Calculated properties

DFT (r2SCAN) gives the (010) surface of Ca3Ni2Ga4 [C2/m] (6.4 Å film) an average nearest-neighbor distance of 2.531 Å, a geometric slab thickness excluding atomic radii of 5.047 Å and a separation of the closest pair of atoms of 2.263 Å.

r2SCAN+SOC gives a Ga dopant on a Zn site (site 1 of 3) in monoclinic Hf6CuZn5 [C2/m, No. 12] (1 out of 10) a mean density of states in a window of roughly ±0.4 eV centred on E_F of 0.534 states/eV per atom.

BEEF-vdW gives monoclinic Mg4Al3GaTe4Se6 [Cm, No. 8] an average volume per atom of 27.2 Å3/atom.

hybrid DFT (HSE06) predicts that orthorhombic TiPtSi2 [Pmn21, No. 31] has a theoretical band-gap energy of 0.00 eV.

optPBE-vdW gives the (11-20) rhombohedral Cd4ZnSe5 surface [R3m, No. 160] (4.2 Å thick layer) an electron affinity of 4.05 eV.

hybrid DFT (HSE06) predicts that monoclinic Ga5N3As2 [C2, No. 5] has a theoretical band-gap energy of 1.50 eV.

DFT-LDA gives a neutral H interstitial in La6Sn2Te3S [P-1] (36-atom cell, from the pure elements) (remark: doubtful: it includes the strain energy of another functional's geometry) a formation energy of -0.42 eV.

DFT-LDA gives ZrTeHI [R3m] a C33 of 41.76 GPa, a C44 of 11.27 GPa and a ν_VRH of 0.235.

MACE-MPA-0 (machine-learned potential) predicts that a neutral Ni vacancy defect in tetragonal TiCo2Ni [P4/mmm, No. 123] (32 atoms per supercell, pure elements as reference) has a formation energy of 2.41 eV.

DFT-LDA gives trigonal Ti6Pb2O [P-3m1, No. 164] (remark: doubtful: it includes the strain energy of another functional's geometry) a formation energy from the elements of -0.86 eV per atom.

DFT (PBEsol) predicts that the (0 1 0) monoclinic Bi3AsTe3 surface [P21/m, No. 11] (8.6 Å thick layer) has a valence band maximum below the vacuum level of 4.67 eV.

DFT (PBEsol) predicts that the (0 0 1) orthorhombic Pu2Pt surface [Pnma, No. 62] (9.2 Å thick layer) has a magnetic moment of 3.89 μB per atom.

MACE-MPA-0 (machine-learned potential) predicts that trigonal LaZrSbO6 [P312, No. 149] has an average volume per atom of 14.9 Å3/atom.

DFT (r2SCAN) predicts that tetragonal Ti8HfVGe6 [I-42m, No. 121] has a formation energy from the elements of -0.68 eV per atom.

PBEsol+DMFT predicts that BaTaNb3O6 [I4/mmm] has a largest persistent d-electron local moment in the paramagnet of 0.162 μB, a largest instantaneous d-shell magnetic moment of 1.542 μB and a ratio of the quasiparticle effective mass to the band mass of 1.099.

DFT (r2SCAN) predicts that monoclinic BaGaF5 [C2/c, No. 15] (remark: doubtful) has a harmonic mean of the directional hole effective masses of 8.581 m_e.

DFT (PBEsol) predicts that Gd2CuPtAl8Ge4 [C2/m] has a formation energy from the elements of -0.53 eV per atom.

MACE-MPA-0 (machine-learned potential) predicts that the (10-10) trigonal Pd2NiSb6 surface [P-31m, No. 162] (11.4 Å thick layer) has a surface formation energy of 0.57 J/m^2.

rev-vdW-DF2 predicts that a Sn dopant on a Se site (site 1 of 2) in 2H ε-gallium selenide (1 out of 16) (remark: doubtful: it includes the strain energy of another functional's geometry) has a substitution energy E_sub of 2.54 eV.

DFT (r2SCAN) gives triclinic AlGa5N5P [P1, No. 1] an effective mass of electrons of 0.18 m_e.

DFT (PBEsol) gives the (3 1 1) L12 TaCo3 surface [Pm-3m, No. 221] (4.3 Å thick layer) a theoretical band-gap energy of 0.00 eV.

r2SCAN+SOC gives Pd4Te [P-421c] a mean density of states in a window of roughly ±0.2 eV centred on E_F of 0.404 states/eV per atom.

optB88-vdW gives an In dopant on an Al site (site 1 of 2) in orthorhombic Co2NiCuAl4 [Amm2, No. 38] (1 out of 16) (remark: doubtful: it includes the strain energy of another functional's geometry) a substitution energy E_sub of 1.73 eV.

HISS+SOC gives the (0 1 0) monoclinic NiAuZn3 surface [P21/m, No. 11] (7.3 Å thick layer) a mean density of states in a window of roughly ±0.2 eV centred on E_F of 0.293 states/eV per atom.

HISS gives the (0 1 0) orthorhombic AgCu5 surface [Amm2, No. 38] (5.3 Å thick layer) a WF of 4.25 eV.

PBEsol+D3(BJ) gives the (11-20) face of trigonal KBiS2 (potassium bismuth sulfide) [P-3m1, No. 164] (8.1 Å thick layer) a valence band maximum below the vacuum level of 4.43 eV.

DFT (r2SCAN) predicts that tetragonal Hf4TaMo3Nb4 [I4mm, No. 107] has a mean density of states in a window of roughly ±0.4 eV centred on E_F of 1.184 states/eV per atom and an excess enthalpy over a mechanical mixture of P4/nmm HfTaNb and P4/nmm HfMoNb of 10.38 meV/atom.

revTPSS predicts that neutral Al on the Ga site (site 2 of 3) in rhombohedral Ga3AlN4 [R3m, No. 160] (32 atoms per supercell, pure elements as reference) (remark: doubtful: it includes the strain energy of another functional's geometry) has a formation energy of -1.93 eV.

v2-sregTM predicts that the (1 1 0) tetragonal Sc2RuIn surface [P4/mmm, No. 123] (9.2 Å thick layer) has a mean density of states in a window of roughly ±0.2 eV centred on E_F of 0.774 states/eV per atom.

PET-MAD-S 1.6 (machine-learned potential) gives the (11-20) rhombohedral Pb3Sn2S2Se3 surface [R3m, No. 160] (4.2 Å thick layer) a surface formation energy of 0.18 J/m^2.

MS0 predicts that the (100) surface of SnS [I4/m] (5.5 Å film) has an electron affinity of 3.63 eV. In experiments on SnS (orthorhombic (GeS-type, Pnma)), the electron affinity is 3.78 eV ((100) face, photoemission plus optical absorption).

hybrid DFT (HSE06) gives a Ba dopant on a Nb site in monoclinic NbTe4 (niobium tetratelluride) [C2/c, No. 15] (1 out of 6) (remark: doubtful: it includes the strain energy of another functional's geometry) a substitution energy E_sub of -0.26 eV.